Calculated properties

Within MS2, Ruddlesden-Popper strontium orthotitanate in I4/mmm is found to have a heat of formation of -3.16 eV/atom. Measurements on it find a formation enthalpy of -3.387 eV/atom (298 K, Kubaschewski's thermochemical tables).